First-principles data

As measured, MgBi2O6 (trirutile, P42/mnm) has a band gap of 1.66 eV (powder, UV-Vis diffuse reflectance). Calculations on MgBi2O6 (P-31m) with r2SCAN+D3(BJ)-ATM yield a calculated E_g (direct) of 0.921 eV.
With QSGW, we obtain for NaInCl4 (I-4) a calculated E_g (direct) of 7.837 eV.